Computed values

formula; symmetry; case; experiment; method; remark; result
La2Pd4GaAl3; P-4m2; -3.6% uniaxial strain along [001], other dimensions held; -; r2SCAN+SOC; -; "DOS within ~0.2 eV of EF 0.549 states/eV per atom; stress along the uniaxial loading direction (positive for tension) -5.472 GPa"
Sn₂HfF₈; C2/m; +0.75% biaxial strain in the (001) plane; -; DFT (LDA); -; computed band-gap energy 3.86 eV
Ag5Cu3; I4mm; -1% uniaxial strain along [100]; -; DFT-HSE06; -; computed band-gap energy 0.00 eV
HfZrS₂Te₂; -; ultrathin sheet, +1.5% uniaxial strain in its plane, at right angles to a shortest lattice vector; -; CHGNet 0.3.0 (machine-learned potential); without LO-TO splitting; maximum zone-center phonon frequency (no LO-TO splitting) 237 cm⁻¹
Hf₃TiSe₈; R3̄m; -; -; rev-vdW-DF2; -; atomic volume 24.8 Å^3/atom
Zr6SiP2; P-62m; -; -; BEEF-vdW; -; formation energy -0.95 eV/atom
W4Ir2PtAg; Pmm2; -; -; rSCAN; -; DOS within ~0.2 eV of EF 0.499 states/eV per atom
ZrVMo₂N₄; P2/m; P2/m order with 44% unlike pairs; -; N12; -; computed band-gap energy 0.00 eV
Mn₂FeSi; F4̄3m; -; -; SevenNet-l3i5 (machine-learned potential); -; "Hill shear modulus 67.04 GPa; VRH Young's modulus 183.0 GPa; elastic constant C11 255.9 GPa; elastic constant C12 209.8 GPa; elastic constant C44 131.9 GPa; polycrystalline Poisson's ratio ν (Hill average) 0.365"
RuPt₄NiSi₄; Amm2; -; -; DFT-PBEsol; -; computed band-gap energy 0.00 eV
AgRh7; R-3m; -; -; DFT-r2SCAN; -; "crystallographic density Dx 12.13 g/cm³; ⟨dNN⟩ 2.677 Å; cell parameter a 2.708 Å; unit-cell parameter c 53.55 Å; average distance from the Rh site to its 12 nearest neighbors 2.707 Å"
Fe₂Pt₃Ni₂; Cm; -2% biaxial strain in the (010) plane; -; DFT-PBEsol; -; atomic volume 12.6 Å^3/atom
Hf4TeSe3; Cc; Cc order with 38% unlike pairs; -; DFT-r2SCAN; -; total energy with respect to the C2-ordered phase -10.58 meV atom⁻¹
C₇H₉N; Fdd2; at 0.5 GPa; -; HSE06+D3; -; computed band-gap energy 5.31 eV
Ba₂NiGe₂O₇; P4̄2₁m; -; -; r2SCAN0; -; magnetic moment 0.17 Bohr magnetons per atom
Fe₂CoMn₃; P2/m; at 4 GPa; -; v2-sregTM; -; "DOS within ~0.4 eV of EF 1.102 states/eV per atom; largest local magnetic moment (spin contribution) 1.467 Bohr magnetons"
TiPdSi; P-62m; -; -; DFT-HSE06; -; "DOS within ~0.2 eV of EF 0.388 states/eV per atom; Hill shear modulus 81.11 GPa; VRH Young's modulus 211.7 GPa; structural energy difference relative to the Pnma form 45.62 meV atom⁻¹; polycrystalline Poisson's ratio ν (Hill average) 0.305; longitudinal sound velocity vl (polycrystalline) 6.475 km s⁻¹"
Pb₃SSe₂; P3̄m1; -0.75% biaxial strain in the (0001) plane; -; DFT-r2SCAN; -; out-of-plane strain ε⊥ for the (0001) orientation 0.774 %
6H-ZnS; -; -2% biaxial strain in the (10-10) plane; unstrained ZnS (10-layer polytype, P63mc): volume = 19.76 Å³/atom (diffraction); DFT-PBEsol; -; atomic volume 18.8 Å^3/atom
La₃TiAl₂O₉; P3̄m1; +3% biaxial strain in the (11-20) plane, other dimensions held; -; DFT-r2SCAN; -; magnetic moment 0.07 Bohr magnetons per atom
Cd2Hg3ZnS6; Cm; at 8 GPa; -; GLLB-SC; -; computed lowest direct bandgap 1.440 eV
CoNi₃Ag₂; P3m1; -; -; EAM (force field); -; lowest zone-centre optic mode frequency (negative when imaginary) 44.85 cm⁻¹
SiGe₃N₄O₂; P1; +4.5% biaxial strain in the (001) plane; -; SevenNet-0 (machine-learned potential); -; "elastic strain energy 33.73 meV atom⁻¹; mean in-plane normal stress in the tension-positive convention 8.622 GPa"
BiFeO₃; R3̄c; -; BiFeO3 (perovskite): saturation moment per atom = 0.01 μB (in a saturating field, 5 K, weak ferromagnetism of canted antiferromagnet, epitaxial film, SQUID magnetometry); DFT-PBEsol; doubtful: two programs disagree under PBEsol; magnetic moment 0.60 Bohr magnetons per atom
La₂PdNiPb₂; P6̄m2; -; -; PET-OMat-S (machine-learned potential); -; "elastic constant C44 29.86 GPa; polycrystalline Poisson's ratio ν (Hill average) 0.357; longitudinal sound velocity vl (polycrystalline) 3.148 km s⁻¹; polycrystalline transverse sound velocity 1.483 km s⁻¹; Debye temperature from elastic constants 169.3 K"
CdZrF₆; Cmme; on the lattice of PbZrF6; -; DFT-r2SCAN; -; electron band mass 0.79 mₑ
AgCu₂AsSe₄; P4̄2m; -; -; MACE-MPA-0 (machine-learned potential); -; incompressibility 5 GPa
Fe₂BC₃; Fmm2; -; -; DFT-PBEsol; -; lowest zone-centre optic mode frequency (negative when imaginary) 105.9 cm⁻¹
Ti₃Pd₄; I4/mmm; -; -; PET-OMat-S (machine-learned potential); without LO-TO splitting; maximum zone-center phonon frequency (no LO-TO splitting) 246 cm⁻¹
TaW₃Se₈; P6̄m2; -1.6% biaxial strain in the (0001) plane; -; rev-vdW-DF2; -; "DOS within ~0.4 eV of EF 0.255 states/eV per atom; elastic strain energy 7.517 meV atom⁻¹; mean in-plane normal stress in the tension-positive convention -3.608 GPa"
Mg2Hg3Zn2Te7; R3m; -0.75% biaxial strain in the (10-10) plane; -; DFT-r2SCAN; -; computed band-gap energy 0.51 eV
Fe₂Co₂Si; R3̄m; on the lattice of Fe2Co2Al; -; PBEsol+DMFT; -; computed band-gap energy 0.00 eV